First-principles data

| Formula | Symmetry | Theory | Result | measured |
|---|---|---|---|---|
| Ni4BaO8 | #166 | derived from displacements and Berry phases for the dielectric response (r2SCAN+U) | mean polar phonon frequency 109 cm⁻¹ | - |
| HgAg2SiTeS3 | #8 | G0W0@r2SCAN, with spin-orbit coupling where it matters, averaged at 300 K, over all directions | G0W0 avg. electron mass m* 0.212 mₑ | - |
| CsCl-type OsHf | - | DFT (r2SCAN) | atomic volume 17 Å3/atom | volume 16.99 Å³/atom (diffraction) |
| Ti2NbBi | P42/mmc | DFT (r2SCAN) | B_0 127 GPa | - |